Calculated properties

trigonal IrRhSe6Sr (P312) / AM05 / density of states within about 0.2 eV of the Fermi energy: 0.384 states/eV per atom
trigonal Nb5S6Ta (P-31m), (0001)-plane biaxial strain: +3% / DFT-PBEsol / lowest optical phonon frequency at Γ (imaginary shown as negative): 89.66 cm-1
Li2TlBiO4 (I-42m) / r2SCAN+D4 (remark: without LO-TO splitting) / top zone-centre optical mode: 486 cm-1
rhombohedral CuSe2Y (R-3m) / PBEsol+U / atomic volume: 28.3 A^3/atom
Ti4Mo4C3N (I4mm) / rSCAN / density of states within about 0.4 eV of the Fermi energy: 0.347 states/eV per atom
rhombohedral Fr4Sb2Zn (R-3m) / B1WC / theoretical minimum direct band gap: 1.561 eV
Sr2SnO4 (P21/m) / r2SCAN+rVV10 / atomic volume: 17.5 A^3/atom
rhombohedral CaO6P2Pd (R3) / DFT-PBEsol / lowest optical phonon frequency at Γ (imaginary shown as negative): 68.00 cm-1
MgCd3S4 (P-43m) / DFT (LDA) / E_f: -0.90 eV per atom
rhombohedral As3HgO6Tl (R3) / HSE03 / elastic stiffness c13: 15.75 GPa / elastic stiffness c33: 74.67 GPa / elastic stiffness c44: 9.51 GPa / νH: 0.329 / longitudinal acoustic velocity (polycrystalline average): 2.820 km s⁻¹ / S-wave velocity of the polycrystalline material: 1.424 km s⁻¹
Mg6Ga3Si2Ge (C2) / HISS / density of states within about 0.4 eV of the Fermi energy: 0.152 states/eV per atom
MoPt2-type Pt2V, (010)-plane biaxial strain: -2.25% / MEAM (force field) / atomic volume: 14.1 A^3/atom [experimental value: unstrained Pt2V (Immm): volume = 14.39 Å³/atom (diffraction)]